Calculations on tetragonal Al2 As3 In1 [I-4m2, no. 119] (in the InAl2P3 lattice) with hybrid DFT (HSE06) yield a calculated smallest valence-to-conduction band gap at the same k-point of 2.185 eV. Calculations on LaCuHfS4 [Imma] with PBE0+SOC yield a calculated smallest valence-to-conduction band gap at the same k-point of 1.924 eV. With hybrid DFT (HSE06), we obtain for tetragonal Be1 Mg1 Se2 [P-4m2, no. 115] a calculated smallest valence-to-conduction band gap at the same k-point of 3.731 eV. Calculations on tetragonal Ge1 N4 Sc2 Zn1 [I-4, no. 82] (+1.6% (110) biaxial strain) with hybrid DFT (HSE06) yield a calculated smallest valence-to-conduction band gap at the same k-point of 4.043 eV. With rSCAN, we obtain for tetragonal ordered MgS0.5Se0.5 [P-4m2, no. 115] (+1.5% (100) biaxial strain, out-of-plane dimension fixed) a calculated smallest valence-to-conduction band gap at the same k-point of 3.265 eV. With B3LYP, we obtain for monoclinic Ag2 Cd1 S1 Si1 Te3 [Cm, no. 8] a calculated smallest valence-to-conduction band gap at the same k-point of 1.328 eV. Calculations on orthorhombic As1 Ca2 Mg1 P1 [Cmc21, no. 36] (+2.4% (010) biaxial strain, out-of-plane dimension fixed) with WC yield a calculated smallest valence-to-conduction band gap at the same k-point of 1.496 eV. With evGW0@r2SCAN, we obtain for hexagonal C3 N1 Sc5 [P63mc, no. 186] a calculated smallest valence-to-conduction band gap at the same k-point of 0.627 eV. Calculations on trigonal Ag1 Cd1 Cl3 [P-31m, no. 162] with evGW0@r2SCAN yield a calculated smallest valence-to-conduction band gap at the same k-point of 4.555 eV. With revPBE0, we obtain for orthorhombic ordered Cd0.25Hg0.75Te [Amm2, no. 38] a calculated smallest valence-to-conduction band gap at the same k-point of 0.862 eV. With N12-SX, we obtain for rhombohedral ordered Cd0.5Zn0.5Al2O4 [R3m, no. 160] a calculated smallest valence-to-conduction band gap at the same k-point of 4.474 eV. Calculations on Ba2CaB2Se4S2 [P-1] with hybrid DFT (HSE06) yield a calculated smallest valence-to-conduction band gap at the same k-point of 2.727 eV. Calculations on monoclinic Ca1 Mg3 Se4 [Cm, no. 8] (under an applied pressure of 2 GPa) with DFT (PBEsol) yield a calculated smallest valence-to-conduction band gap at the same k-point of 1.812 eV. With r2SCAN+rVV10+SOC, we obtain for PbTiF6 [Fm-3m] a calculated smallest valence-to-conduction band gap at the same k-point of 4.053 eV. Calculations on anhydrite (CaSO4) [Cmcm] with LC-ωPBE yield a calculated smallest valence-to-conduction band gap at the same k-point of 14.39 eV. Calculations on GaAl2Sb3 [Imm2] with hybrid DFT (HSE06) yield a calculated smallest valence-to-conduction band gap at the same k-point of 1.668 eV. With B3PW91, we obtain for orthorhombic Rb2 S2 Te1 [Cmc21, no. 36] (+3% (001) biaxial strain, out-of-plane dimension fixed) a calculated smallest valence-to-conduction band gap at the same k-point of 2.361 eV. With DD-PBE0, we obtain for trigonal Al2 As2 In1 P1 [P3m1, no. 156] a calculated smallest valence-to-conduction band gap at the same k-point of 1.511 eV. With evGW0@PBEsol, we obtain for 2H-AgAlO2 a calculated smallest valence-to-conduction band gap at the same k-point of 4.232 eV. Calculations on hexagonal Mg2 S3 Zn1 [P63/mcm, no. 193] with PBEsol+U yield a calculated smallest valence-to-conduction band gap at the same k-point of 2.376 eV. With hybrid DFT (HSE06), we obtain for rhombohedral Na1 Rh1 Se2 [R3m, no. 160] a calculated smallest valence-to-conduction band gap at the same k-point of 1.777 eV and a hole effective mass m_h* harmonically averaged over directions of 0.735 m_0. With AM05, we obtain for α-quartz SiO2 [P3221, no. 154] (under an applied pressure of 8 GPa) a calculated smallest valence-to-conduction band gap at the same k-point of 6.643 eV. Experimentally, SiO2 (P42/mnm) at ambient pressure has an optical gap of 8.75 eV (single crystal, 290 K, optical absorption threshold). With hybrid DFT (HSE06), we obtain for monoclinic Ge6 S1 Se2 Te3 [C2, no. 5] (in the Sn6Se2Te3S lattice) a calculated smallest valence-to-conduction band gap at the same k-point of 0.924 eV. Calculations on rhombohedral C2 Mg1 O6 Rb2 [R-3m, no. 166] with DD-RSH-CAM yield a calculated smallest valence-to-conduction band gap at the same k-point of 9.335 eV.